First-principles data

Calculations on GaAl2BAs4 in P3m1 with r2SCAN-L yield a cell volume per atom of 21 Å³ per atom. With r²SCAN, we obtain for NbPdCu4 in F-43m a DOS within ~0.2 eV of EF of 0.622 states/eV per atom, a ħω_p (directional average) of 3.912 eV and an orientation-averaged ρλ product of 10.42 10⁻¹⁶ Ω m². Calculations on tetragonal BiMgBaF in P4/nmm (under biaxial strain of +2% in the (001) plane, other dimensions fixed) with GGA-PBEsol yield a computed Eg^dir of 0.973 eV. Experimentally, unstrained BiMgBaF (LaOAgS-type (1111) tetragonal, P4/nmm) has a band gap of 0.9 eV (powder, diffuse reflectance). Calculations on orthorhombic dipotassium ditelluride in Pbam (-1.6% (001) biaxial strain) with GGA-PBEsol yield a cell volume per atom of 33 Å³ per atom. In the lab, unstrained KTe (P63/mmc) shows a volume of 42.70 Å³/atom (diffraction). Calculations on tetragonal ordered W0.5Mo2.5Pt in P-4m2 with GGA-PBEsol yield a computed Eg of 0.0 eV. Calculations on Be4Se3O in P-43m with r2SCAN0+SOC yield a computed Eg of 3.5 eV. Calculations on hexagonal SnZr4C2As in P-6m2 with DFT-LDA yield a formation energy per atom of -1.0 eV per atom. With r2SCAN+SOC, we obtain for CoPt3 in Pm-3m (-3% biaxial strain in the (001) plane) a net magnetic moment μ of 0.7 μB per atom. Experiment gives unstrained Co0.25Pt0.75 (Pm-3m) a saturation moment per atom of 0.61 μB. With r²SCAN, we obtain for orthorhombic BiNiSc2 in Amm2 a DOS within ~0.2 eV of EF of 0.491 states/eV per atom and an avg. Fermi velocity vF of 3.214 10⁵ m/s. With PET-OMAD-S (machine-learned potential), we obtain for orthorhombic ordered Mg0.5Cd0.5Se0.25S0.75 in Imm2 a cell volume per atom of 19 Å³ per atom. With rVV10, we obtain for tetragonal FeMnSe2 in P-4m2 a cell parameter a of 3.583 Å, a cell parameter along the c axis of 5.878 Å, a mass per unit volume of 5.914 g cm⁻³ and a mean nearest-neighbor separation of 2.413 Å. Calculations on rhombohedral AlAuSe2 in R-3m with PET-OMat-S (machine-learned potential) yield a formation energy per atom of -0.5 eV per atom. Calculations on monoclinic ordered AgBTe1.5Se0.5 in C2 with DFT-LDA yield an electron band mass of 0.23 m0. Calculations on Mg2LaBiO6 in R-3 with HISS (remark: without LO-TO splitting) yield a highest optical phonon frequency at Γ of 695 cm⁻¹. With mBJ, we obtain for Y2ScInN4 in Cmmm a hole effective mass mh* harmonically averaged over directions of 0.490 m0. Calculations on cubic Ti3Si in Pm-3n (with the lattice vectors of V3Si) with HSE yield a DOS within ~0.2 eV of EF of 0.855 states/eV per atom. With rVV10, we obtain for orthorhombic titanium trisulphide in Cmcm (under biaxial strain of +1.5% in the (010) plane, other dimensions fixed) (remark: without LO-TO splitting) a highest optical phonon frequency at Γ of 529 cm⁻¹. When unstrained TiS3 (monoclinic, P21/m) is measured, the highest zone-centre phonon is 556 cm⁻¹ (300 K, Raman spectroscopy). Calculations on monoclinic ordered GeS0.75Te0.25 in C2/m with PET-OMAD-S (machine-learned potential) yield a formation energy per atom of -0.2 eV per atom. Calculations on triclinic TiTeSe2S2 in P-1 (+2.4% (100) biaxial strain) with optPBE-vdW yield a cell volume per atom of 26 Å³ per atom. Calculations on ZrTi5C6 in P4/mmm with HSE12 yield a DOS within ~0.4 eV of EF of 0.091 states/eV per atom. With BLYP, we obtain for marcasite-type osmium diphosphide (remark: doubtful: it includes the strain energy of another functional's geometry) a formation energy per atom of -0.4 eV per atom. When it is measured, the formation enthalpy is -33 kcal/mol, or -0.477 eV/atom (298 K). With HSE12s, we obtain for orthorhombic ZrSc2N3 in Immm (uniaxial [010] strain of -1.5%) a computed Eg of 0.0 eV. With HSE03, we obtain for tetragonal GaCd2LiS4 in I-42m (under biaxial strain of +3% in the (001) plane, other dimensions fixed) a computed Eg^dir of 2.672 eV, a strain energy of 12.79 meV atom⁻¹ and an average in-plane normal stress (+ tensile, − compressive) of 2.807 GPa. Calculations on tetragonal PoGa2Se4 in I4/m with r²SCAN yield a computed Eg^dir of 2.073 eV.